Fe₂USi₂ in I4/mmm ((001) biaxial strain, ε = +2.25%) was studied in PBEsol+SOC, where its computed E_g equals 0.00 eV. As measured, unstrained Fe2USi2 (ThCr2Si2 type, I4/mmm) has a band gap of 0 eV (a metal, no gap).
Within HISS, FeLuSi in P4/nmm is found to have a computed E_g of 0.00 eV.
Within PBEsol, barium dioxide (BaO₂) in I4₁/amd is found to have a computed E_g of 0.00 eV.
Within optB88-vdW, Hf4InGaN2 in P-6m2 is found to have a computed E_g of 0.00 eV.
Within rMGGAC, MgHfN2 in P3m1 (-1.5% biaxial strain in the (11-20) plane) is found to have a computed E_g of 3.03 eV.
BAsH₅Br in Cmc2₁ was studied in HSE06+D3, where its computed E_g equals 5.92 eV.
Within SCAN, MoSnS₄ in P2/m is found to have a computed E_g of 0.00 eV.
Ni₇Nb in P6̄m2 was studied in HSE06, where its computed E_g equals 0.00 eV.
Co₂LaB₂ in I4/mmm was studied in LAK, where its computed E_g equals 0.00 eV. Experiment gives it a band gap of 0 eV (metallic, no gap).
Within BLYP, Bi₂Ca₅O₂ in P4/mmm ((001) biaxial strain, ε = +2.4%) is found to have a computed E_g of 1.01 eV.
Within HSE06, SnGeO₂ in Pc ((010) biaxial strain, ε = -0.5%) is found to have a computed E_g of 2.48 eV.
H₄CrNBr₃ in P6₃ was studied in HSE06, where its computed E_g equals 0.00 eV.